{"formula": "hcp Zn", "xc": "HSEsol", "V/N [Å3/atom]": 14.6, "measured": "volume 15.21 Å³/atom (diffraction)"}
{"formula": "cubic B6 Nd1", "sg": "Pm-3m", "xc": "HSE06+D3", "C33 [GPa]": 514, "C44 [GPa]": 74.7, "C66 [GPa]": 74.7, "measured": "C44 59 GPa (single crystal, 200 K, ultrasonic)"}
{"formula": "hexagonal B1 Fe2 O12 P3", "sg": "P6_3/m", "xc": "PBE", "V/N [Å3/atom]": 12.0, "measured": "volume 11.52 Å³/atom (293 K, diffraction)"}
{"formula": "chalcopyrite CdSnAs2", "sg": "I-42d", "xc": "B3LYP", "V/N [Å3/atom]": 29.9}